DFT results

| compound | symmetry | case | measured | theory | remark | result |
|---|---|---|---|---|---|---|
| rock-salt RbF | Fm-3m | - | formation enthalpy = -553.1 kJ/mol (298 K) | PBE | - | formation energy -2.65 eV atom⁻¹ |
| ScNi2 | Fd-3m | - | formation enthalpy = -129 kJ/mol, or -0.4457 eV/atom (powder, direct synthesis calorimetry) | AM05 | - | formation energy -0.52 eV atom⁻¹ |
| WOF4 | P-1 | - | WOF4 (C2/m): volume = 14.86 Å³/atom (diffraction) | r2SCAN | - | V/N 14.7 Å3/atom |
| aragonite-type SrCO3 | - | - | formation enthalpy = -1218 kJ/mol, or -2.525 eV/atom (strontianite, 298 K) | PBEsol | - | formation energy -2.37 eV atom⁻¹ |
| B19 TiPd | - | - | - | BEEF-vdW, with its ensemble's spread | - | formation energy -0.49 eV atom⁻¹ |
| C15 YFe2 | - | - | a = 7.357 Å (Laves phase, X-ray powder diffraction) | HSE06 | - | lattice constant a 7.549 Å |
| skutterudite CoSb3 | - | - | band gap = 0.2 eV (skutterudite, approximate) | r²SCAN0 | - | calculated band gap 1.38 eV |
| rock-salt AgBr | Fm-3m | - | zone-centre TO phonon = 79.63 cm⁻¹ | r2SCAN | - | TO(Γ) frequency 82.5 1/cm |
| Pb4Ga4GeS12 | P-42_1c | - | a = 12.673, c = 6.128 Å | r²SCAN+D4 | - | lattice constant a 12.751 Å; length of lattice vector c 6.165 Å |
| rock salt NaF | Fm-3m | - | electronic permittivity = 1.74 (NaCl structure, square of refractive index) | HSE06+D3 | - | electronic part of the relative permittivity (εel) 1.78 |
| tetragonal CsAuBr3 perovskite | - | - | a = 7.759, c = 11.308 Å (tetragonal distorted perovskite, powder X-ray diffraction) | vdW-DF2 | - | lattice constant a 8.058 Å; length of lattice vector c 11.740 Å |
| calomel (HgCl) | - | - | volume = 27.35 Å³/atom (diffraction) | BEEF-vdW | - | V/N 33.3 Å3/atom |
| GdCd4O(BO3)3 | Cm | - | - | PBE+D3 | - | lattice constant a 7.963 Å; lattice parameter b 15.784 Å; length of lattice vector c 3.540 Å; beta 100.10 degrees |
| LiMgVO4 | Cmcm | - | - | PBE | - | formation energy -2.53 eV atom⁻¹ |
| scheelite SrWO4 | - | geometry optimized at the r²SCAN+rVV10 level | - | r2SCAN | - | electronic part of the relative permittivity (εel) 3.39 |
| BaCuSeF | P4/nmm | r2SCAN-optimized structure | optical gap = 3.0 eV (at about 300 K) | r²SCAN0 | - | calculated band gap 3.48 eV |
| KCu3S2 | C2/m | - | volume = 18.23 Å³/atom (diffraction) | LAK | - | V/N 18.7 Å3/atom |
| chalcopyrite TlCuSe2 | - | - | a = 5.844, c = 11.65 Å (chalcopyrite, 298 K, low-temperature form) | r2SCAN | - | lattice constant a 5.898 Å; length of lattice vector c 11.857 Å |
| delta-NaAsSe2 | - | - | volume = 26.13 Å³/atom (diffraction) | SCAN | - | V/N 26.3 Å3/atom |
| CaGeO3 perovskite | Pnma | - | volume = 10.32 Å³/atom (diffraction) | r²SCAN+D3 | - | V/N 10.3 Å3/atom |
| Li2SO4·H2O | P2_1 | - | refractive index = 1.477 (powder, at 589 nm, middle principal value, grain immersion in white light), size of the birefringence = 0.024 (single crystal, at 1064 nm) | HSEsol | of the electrons alone, at long wavelengths | index of refraction 1.47; optical anisotropy Δn 0.0314 |
| PdCrO2 delafossite | - | - | - | r²SCAN+rVV10 | - | bulk modulus B 196 GPa |
| cubic Laves phase LuIr2 | - | - | - | r²SCAN+D4 | - | formation energy -0.87 eV atom⁻¹ |
| BaMgF4 | Cmc2_1 | - | - | HSEsol | - | single-crystal elastic constant C33 102 GPa; single-crystal elastic constant C44 25.1 GPa; single-crystal elastic constant C66 32.9 GPa |
| α-TeO2 | - | - | static permittivity = 23.4 (single crystal, 298 K) | HSE06+D3 | - | static dielectric constant κ 20.4 |
| CeWO4Cl | Pc | - | - | LDA | - | spin contribution to the Ce magnetic moment 0.64 Bohr magnetons |
| Y3Ga5O12 | Ia-3d | - | shear modulus = 92 GPa (garnet, single crystal, average from measured elastic constants, Brillouin scattering), Young's modulus = 235 GPa (garnet, single crystal, average from measured elastic constants, Brillouin scattering), Poisson's ratio = 0.28 (garnet, single crystal, average from measured elastic constants, Brillouin scattering), C11 = 290.3 GPa (ultrasonic velocities), C12 = 117.3 GPa (garnet, single crystal, 300 K) | r²SCANh | - | orientation-averaged shear modulus G 92.9 GPa; isotropic Young's modulus 238 GPa; orientation-averaged Poisson's ratio 0.280; single-crystal elastic constant C11 297 GPa; single-crystal elastic constant C12 122 GPa; single-crystal elastic constant C13 122 GPa |
| YAu2 | I4/mmm | - | - | revPBE+D3 | - | V/N 20.1 Å3/atom |
| Si | - | - | a = 5.43 Å (diamond, 300 K) | LAK | - | lattice constant a 5.466 Å |
| AlB2-type MnB2 | P6/mmm | - | ordered moment = 2.6 μB (for Mn, 77 K) | BLYP | - | spin contribution to the Mn magnetic moment 2.36 Bohr magnetons |
| CsInTe2 | C2/c | - | - | r2SCAN | - | lattice constant a 12.561 Å; lattice parameter b 12.561 Å; length of lattice vector c 18.311 Å; beta 99.82 degrees |
| Ruddlesden-Popper Ba2ZrS4 | - | geometry optimized at the r²SCAN+rVV10 level | - | LC-ωPBE | - | calculated direct band gap 6.08 eV |